Simulation summary

Compound; Space group; Case; Functional; Remark; Result; expt.
Sn4GeS4Se6; P1; Ga substituting for Sn (site 4 of 4), 1 in 8; HSE06+D3(BJ); -; theoretical gap between filled and empty levels 0.000 eV; -
rhombohedral FrRuF6; R-3m; (11-20) face, thickness t = 4.1 Å; HSE06; -; surface energy 0.1 J/m²; -
BaAu2Sn2; P4/nmm; -; r2SCAN; -; volume 26 Å³ per atom; volume = 25.76 Å³/atom (273 K, diffraction)
monoclinic dipotassium pentaselenide (K2Se5); C2/m; (010) face, thickness t = 12.4 Å; HSE12s; -; ionization potential 4.8 eV; -
CoFCl; -; neutral Cl vacancy in a sheet, 36-atom cell; r2SCAN; doubtful: the cell isn't fully relaxed; "net spin moment of the cell 35 μB; largest spin moment on one atom 2.643 μB"; -
tetragonal Y2ScRh3; P4/mmm; Cd-for-Sc substitution (Cd_{Sc}), sublattice concentration 1/4; LDA; -; density of states within about 0.4 eV of the Fermi level 0.447 states/eV per atom; -
rhombohedral Ag3AuSe2; R32; (10-10) face, thickness t = 6.3 Å; LDA; -; ionization potential 5.9 eV; -
monoclinic sodium metathioantimonite (NaSbS2); C2/m; -; optB88-vdW; -; mean electron effective mass 0.24 electron masses; -
CdSiN2; I-42d; (110) surface, 16.9 Å film; HISS+SOC; doubtful: it includes the strain energy of another functional's geometry; surface energy 2.0 J/m²; -
trigonal CsNa5Bi2; P3m1; (11-20) face, thickness t = 10.9 Å; PBEsol; -; ionization potential 3.1 eV; -
MoPd7; I4/mmm; (100) surface, 3.9 Å film; r2SCAN+SOC; -; density of states within about 0.2 eV of the Fermi level 0.838 states/eV per atom; -
tetragonal CaZrV2O8; I-4m2; W-for-vanadium substitution (W_{V}) (site 1 of 2), sublattice concentration 1/6; PBEsol; -; substitution energy 2.2 eV; -
TiMn3Ir2Al2; P-4m2; Ta substituting for Ti, 1 in 4; PBEsol; doubtful; substitution energy 0.5 eV; -
FePd8CuNi; Cm; -; PBEsol; -; net magnetic moment 0.6 μB per atom; -
orthorhombic RbCuO2; Cmcm; -; LDA; -; theoretical smallest direct gap 1.364 eV; -
YbVO4; I41/amd; (110) surface, 4.9 Å film; r2SCAN; 4f moments left out; net magnetic moment 0.0 μB per atom; -
rhombohedral Fr2HCl; R-3m; neutral vacancy on the Fr sublattice (V_{Fr}), 28-site supercell, all Δμ = 0 relative to the elemental phases; SOGGA; doubtful: it includes the strain energy of another functional's geometry; formation energy 2.8 eV; -
monoclinic Ag8In3; C2/m; (100) face, thickness t = 4.5 Å; HSE06; -; theoretical band gap 0.0 eV; -
Zn2PBr; I-42d; neutral H interstitial, 32-atom cell, from the pure elements; r2SCAN; -; formation energy 1.8 eV; -
AgBiOSe; P4/nmm; -; MACE-MPA-0 (machine-learned potential); -; "shear modulus (Hill average) 22.68 GPa; Young's modulus (Hill average) 61.52 GPa; elastic constant C11 123.2 GPa; elastic constant C12 67.19 GPa; elastic constant C13 48.34 GPa; elastic constant C33 85.92 GPa"; -
Cs2SeF2Cl4; I4/mmm; Al substituting for Se, 1 in 4; HSE06; -; "theoretical widest gap near the Fermi level 2.994 eV; theoretical gap between filled and empty levels 0.496 eV; net spin moment of the cell 1 μB; largest spin moment on one atom 0.143 μB"; -
monoclinic Ta3NbAs2P2; Cm; -; PBEsol; -; theoretical band gap 0.0 eV; -
rhombohedral silicon monotelluride (SiTe); R-3m; sheet, 3-layer slab; r2SCAN; -; theoretical band gap 0.0 eV; bulk SiTe (amorphous): optical gap = 1.24 eV (mobility edge to mobility edge transition, pump-probe reflectivity)
monoclinic Hg2Zn4STe5; Cm; neutral vacancy on the Zn sublattice (V_{Zn}) (site 4 of 4), 36-site supercell, all Δμ = 0 relative to the elemental phases; PET-MAD-S 1.6 (machine-learned potential); -; formation energy 2.5 eV; -